Computed values

crystal, space group, case, method, remark, computed smallest direct gap [eV], lab value
Na3SbS3, R3c, -, DFT (PBEsol), -, 2.559, -
Y3In2Al2GaN8, Cm, -1.2% uniaxial strain along [100], DFT-LDA, -, 1.420, -
cesium lead trichloride (CsPbCl3), No. 160, (0001)-plane biaxial strain: +0.5%, r2SCAN meta-GGA, -, 2.312, -
polar orthorhombic hafnium dioxide, No. 29, -, DFT-LDA, -, 4.533, "HfO2 (monoclinic, P21/c): smallest direct gap 5.61 eV (powder, 300 K, diffuse reflectance)"
GeSi3, C2/m, at 2 GPa, HSE06@PBE, -, 1.424, -
Rb2PdC2, No. 164, (0001)-plane biaxial strain: +1.5%, GW (G0W0@LDA), -, 2.347, "unstrained Rb2PdC2 (P-3m1): smallest direct gap 2.77 eV (powder, diffuse reflectance)"
CdZnTeSe, No. 160, [1-100]–[0001] shear strain: +2.4%, HSE06@PBE, -, 1.533, -
brucite-type CdH2O2, -, -, r2SCAN+rVV10, -, 2.584, -
ordered Mg0.75Zn0.25O, No. 65, -, PBEsol0, -, 5.967, -
Ba2BiNbO6, Amm2, -, DFT (PBEsol), -, 0.874, "Ba2BiNbO6 (double perovskite, R-3): smallest direct gap 3.24 eV (film, UV-vis transmission and reflection)"
rock-salt barium sulphide, -, under 0.5 GPa, GW (G0W0@LDA), -, 3.754, "BaS (NaCl structure, Fm-3m) at ambient pressure: smallest direct gap 3.94 eV (2 K, at X)"
SnSiO4, Cmmm, "-3% biaxial strain in the (001) plane, other dimensions held", r2SCANh, -, 4.687, -
W3S4Se2, -, "2D form, biaxial in-plane strain ε = +3%", HSE06 hybrid DFT, -, 1.972, -
ordered In0.5Ga1.5O3, No. 8, -, HSE06@PBE, -, 3.301, "In0.5Ga1.5O3 (alloy, monoclinic beta-Ga2O3 type (dominant), C2/m): band gap 4.55 eV (film)"
ordered Cd0.5Hg0.5Te, No. 156, -, PBE+D3(BJ), doubtful: the gap is so narrow that the bands may be crossed or inverted, 0.017, -
trigonal GST147, -, -, HSE06@PBE, "doubtful: the step to a band edge, which was taken from another method's bands, may not hold here", 0.239, -